Task: estimate the PBE+D3 result for GeSi₃O₈ [C2, monoclinic].
Answer: electron effective mass 0.60 m_e

Experiment gives unstrained LiH (Fm-3m) a volume of 8.16 Å³/atom (diffraction).
Task: estimate the MACE-MPA-0 (machine-learned potential) result for lithium hydride [Fm3̄m, cubic] (biaxially strained by -1% in the (001) plane).
Answer: cell volume per atom 7.9 Å³ per atom

Q: What does MACE-MPA-0 (machine-learned potential) give for YAlZrO₅ [Amm2, orthorhombic] (pressurized to 6 GPa)?
A: The cell volume per atom is 13.4 Å³ per atom.

Task: estimate the PBE+rVV10L result for PbTe2O5 [P21/c].
Answer: calculated lowest direct bandgap 2.665 eV

Task: estimate the RPBE result for V2SiGe3 [Amm2].
Answer: E_form -0.11 eV atom⁻¹

Q: What does DFT-r2SCAN give for Mg₂PdAg [P4/mmm, tetragonal] (remark: without LO-TO splitting)?
A: The highest phonon wavenumber at q = 0 (without LO–TO splitting) is 284 cm^-1.

Task: estimate the DFT-PBEsol result for In4Te [P-421c].
Answer: density 7.139 g/cm3, lattice constant a 6.664 Å and average nearest-neighbor distance at the 8-coordinate Te site 3.189 Å

Task: estimate the revTPSS result for AuInB₂C₂ [P3̄m1, trigonal] (pressurized to 3 GPa).
Answer: electronic DOS in a window of about ±0.2 eV centered on the Fermi energy 0.189 states/eV per atom

Task: estimate the PET-OMat-S (machine-learned potential) result for Al₈C₃Ge₃ [C2/m, monoclinic].
Answer: E_form 0.14 eV atom⁻¹

Task: estimate the DFT-PBEsol result for yttrium tantalate [P4̄m2, tetragonal] (pressurized to 3 GPa) (remark: doubtful).
Answer: electron effective mass 0.65 m_e

Q: What does DFT-PBEsol give for YInN2 [R-3m]?
A: The relative energy E_rel (reference: P3̄m1 ordering) is -13.85 meV per atom.

Q: What does DFT-r2SCAN give for Sr₂RuSnO₆ [I4/m, tetragonal] (remark: not the ground state)?
A: The highest spin moment of any atom is 1.534 Bohr magnetons.

Measurements on ZnTe (P63mc) find a volume of 27.59 Å³/atom (diffraction).
Task: estimate the PET-OMAD-S (machine-learned potential) result for wurtzite zinc telluride [P6₃mc, hexagonal].
Answer: cell volume per atom 28.0 Å³ per atom

When AgTaO3 (R3c) is measured, the volume is 12.10 Å³/atom (diffraction).
Task: estimate the r2SCAN+D3(BJ) result for defect pyrochlore silver tantalate.
Answer: cell volume per atom 14.0 Å³ per atom

Q: What does PET-OMat-S (machine-learned potential) give for AlCu [R-3m] (remark: without LO-TO splitting)?
A: The highest phonon wavenumber at q = 0 (without LO–TO splitting) is 294 cm^-1.

Task: estimate the GFN1-xTB (tight binding) result for Sn₃Ge₆Si [R3m, rhombohedral] (biaxially strained by +1% in the (0001) plane).
Answer: energy relative to the unstrained structure 1.864 meV per atom and mean in-plane stress σ∥ (positive = tensile) 1.110 GPa